DFT results

WC predicts that BiFeO₆Ti₂ (#107) (constrained to the ScTi₂BiO₆ lattice) has a total magnetic moment per atom of 0.4 μB/atom.
r2SCAN+rVV10 predicts that Hf2Co7 (C2/m) has a total magnetic moment per atom of 1.1 μB/atom.
DFT-LDA predicts that AlB₂Mn₂ MAB phase ((100) plane strained biaxially by -2.4%) has a total magnetic moment per atom of 0.0 μB/atom.
WC predicts that GaMn₂Mo (#225) (remark: doubtful) has a total magnetic moment per atom of 1.2 μB/atom.
r2SCAN meta-GGA gives half-Heusler ErNiBi (F-43m) a total magnetic moment per atom of 1.0 μB/atom.
HSE06 hybrid DFT predicts that LiMnS₄Zr (#74) has a total magnetic moment per atom of 0.6 μB/atom.
SCAN+rVV10 predicts that Cs2Li2RhO4 (Immm) has a total magnetic moment per atom of 0.1 μB/atom.
DFT-LDA gives FeNi9Pd2 (P4/mmm) a total magnetic moment per atom of 0.8 μB/atom.
HISS gives MoBr4 (C2/m) (+1.6% uniaxial strain along [001]) a total magnetic moment per atom of 0.2 μB/atom.
WC predicts that Co3N (P6322) (spins alternating (0001) planes) has a total magnetic moment per atom of 0.0 μB/atom.
TASK predicts that Au₂Fe₂O₅Se₂Sr₃ (#139) has a total magnetic moment per atom of 0.7 μB/atom.
GGA-PBEsol gives Al₂Ru₇ (#164) a total magnetic moment per atom of 0.2 μB/atom.
MS-PBEl gives Co₆GeNi (#187) a total magnetic moment per atom of 1.3 μB/atom.
rMS-RPBEl predicts that CuSO4 (I-4) (on the lattice of AgSO4) (remark: doubtful: it relaxed to a cell whose proportions differ from the given one's by over 8%) has a total magnetic moment per atom of 0.2 μB/atom.
DFT-LDA gives Pt₃Se₆Te₂V (#156) a total magnetic moment per atom of 0.1 μB/atom.
DFT-LDA gives Fe₃Pt (#10) a total magnetic moment per atom of 2.1 μB/atom. Experimentally, Fe0.75Pt0.25 (Pm-3m) has a saturation moment per atom of 2.15 μB.
HSE12s gives S₈SnVW₂ (#44) ((010) plane strained biaxially by -0.75%) a total magnetic moment per atom of 0.1 μB/atom.
mBEEF predicts that F₆GeK₂Mn (#148) (parallel (FM) spin order) has a total magnetic moment per atom of 0.5 μB/atom.
PBEsol+SOC gives CoMnNi₂Pd₂ (#10) a total magnetic moment per atom of 1.2 μB/atom.
GGA-PBEsol gives CMn₂Sb (#194) a total magnetic moment per atom of 1.0 μB/atom.
r2SCAN meta-GGA predicts that CuFe₄V₅ (#123) (remark: doubtful: it relaxed to a cell whose proportions differ from the given one's by over 8%) has a total magnetic moment per atom of 0.0 μB/atom.
HSE12s predicts that AsC₄Cr₆P₃Ti₂ (#8) has a total magnetic moment per atom of 1.0 μB/atom.
PBEsol+SOC gives Co₉FeIn₂N₃ (#164) a total magnetic moment per atom of 0.9 μB/atom.
GGA-PBEsol gives CrN₆Nb₃Zr₂ (#156) (FM) a total magnetic moment per atom of 0.2 μB/atom.
HISS predicts that O₆RuSrTe (#149) has a total magnetic moment per atom of 0.2 μB/atom.
PBEsol+SOC predicts that YCr2Si2 (I4/mmm) has a total magnetic moment per atom of 0.0 μB/atom.
r2SCAN meta-GGA predicts that AlCuRu (#74) has a total magnetic moment per atom of 0.3 μB/atom.
r2SCAN meta-GGA predicts that Co₃IrNi (#44) ((010) plane strained biaxially by -1%) has a total magnetic moment per atom of 0.0 μB/atom.
HISS predicts that GdAg2In (Pm-3m) has a total magnetic moment per atom of 1.9 μB/atom.
GGA-PBEsol gives PuPt5 (R3m) a total magnetic moment per atom of 0.0 μB/atom.
BLYP gives Ni7Au2 (P-62m) a total magnetic moment per atom of 0.5 μB/atom.
GGA-PBEsol predicts that MnRu4Ge3 (I4/mmm) has a total magnetic moment per atom of 0.0 μB/atom.